First-principles data

crystal, space group, system, theory, remark, refractive index, birefringence, experiment
B1 RbBr, -, -, HSEsol, "of the electrons alone, at long wavelengths", 1.56, 0.000, "refractive index = 1.5528 (fcc, at 589 nm)"
Ca2ZnSi2O7, P-421m, -, hybrid DFT (HSE06), "of the electrons alone, at long wavelengths", 1.66, 0.00824, "refractive index = 1.669 (at 589 nm, in the basal plane)"
Ba2TbNbO6, I4/m, -, DFT-PBE, "of the electrons alone, at long wavelengths", 2.20, 0.0192, -
cubic SrF2, Fm-3m, r2SCAN+rVV10 optimized structure, DFT (r2SCAN), "of the electrons alone, at long wavelengths", 1.47, 0.000, refractive index = 1.4371 (at 632.8 nm)
Ca4GdO(BO3)3, Cm, -, BLYP, "of the electrons alone, at long wavelengths", 1.78, 0.0352, "size of the birefringence = 0.035 (single crystal, at 532 nm)"
Nd2Ti2O7, P21, on the r2SCAN+D4 structure, DFT (r2SCAN), "of the electrons alone, at long wavelengths", 2.26, 0.101, -
ZrTe3O8, Ia-3, -, BLYP, "of the electrons alone, at long wavelengths", 2.10, 0.000, -
hexagonal perovskite Ba5Ta4O15, -, -, r2SCANh, "of the electrons alone, at long wavelengths", 2.05, 0.105, -
cubic LiI, -, r2SCAN+rVV10 optimized structure, "r2SCAN+rVV10 with independent particles and G0W0's gap, at long wavelengths", -, 1.93, 0.000, refractive index = 1.95 (activated scintillator)
hexagonal perovskite Ba5Nb4O15, -, r2SCAN-D4 optimized structure, DFT (r2SCAN), "of the electrons alone, at long wavelengths", 2.16, 0.130, -
diamond (C), -, structure relaxed at the r²SCAN level, hybrid DFT (HSE06), "on the structure from r²SCAN, of the electrons alone, at long wavelengths", 2.37, 0.000, "refractive index = 2.38 (diamond, 295 K, at 3 GHz); C (graphite, P63/mmc): size of the birefringence = 0.5 (single crystal)"
orthorhombic PbHfO3, Pbam, -, r2SCAN0, "of the electrons alone, at long wavelengths", 2.23, 0.0335, -
NaBrO3, P213, r2SCAN+rVV10 optimized structure, DFT (r2SCAN), "of the electrons alone, at long wavelengths", 1.65, 0.000, "refractive index = 1.617 (cubic, single crystal, at 579 nm)"
orthorhombic Sb2Se3, Pnma, -, revPBE+D3, "of the electrons alone, at long wavelengths", 4.85, 1.03, "refractive index = 4.05 (at 1550 nm, crystalline state, ellipsometry)"
BaTm2ZnO5, Pnma, -, r2SCANh, "of the electrons alone, at long wavelengths", 1.99, 0.0130, -
CaGa2O4, Pna21, -, RPBE, "of the electrons alone, at long wavelengths", 1.86, 0.0462, "CaGa2O4 (phase not stated): refractive index = 1.751 (at 589 nm, least principal value)"
Mg3(BO3)2, Pnnm, -, revPBE, "of the electrons alone, at long wavelengths", 1.69, 0.0258, "refractive index = 1.653 (at 589 nm, middle principal value, optical mineralogy)"
dolomite CaMg(CO3)2, R-3, -, BLYP, "of the electrons alone, at long wavelengths", 1.65, 0.185, "refractive index = 1.62 (dolomite, single average value for birefringent mineral powder), size of the birefringence = 0.18 (dolomite, single crystal)"
ZnMoO4, P-1, -, PBE0, "of the electrons alone, at long wavelengths", 1.80, 0.0529, -
CdCl2-type NiCl2, -, -, HSEsol, "of the electrons alone, at long wavelengths", 1.84, 0.302, -
scheelite-type PbWO4, I41/a, structure relaxed at the r²SCAN level, "r2SCAN with independent particles and HSE06's gap, at 589 nm", -, 2.23, 0.0708, "refractive index = 2.3 (single crystal), size of the birefringence = 0.08 (stolzite, at 589 nm)"
NiO, Fm-3m, -, hybrid DFT (HSE06), "of the electrons alone, at long wavelengths", 2.26, 0.000, "refractive index = 2.26 (298 K, in the visible), size of the birefringence = 0.003 (at 590 nm, thin layer, single antiferromagnetic domain below Néel temperature, optic axis [111], approximate)"
B2 TlCl, -, r2SCAN+rVV10 optimized structure, "r2SCAN+rVV10 with independent particles and G0W0's gap, at long wavelengths", -, 2.18, 0.000, refractive index = 2.247 (at 589 nm)
chalcopyrite-type ZnGeP2, -, -, B3LYP, "of the electrons alone, at long wavelengths", 3.15, 0.0449, "refractive index = 3.09 (chalcopyrite), size of the birefringence = 0.039 (single crystal, positive (ne > no))"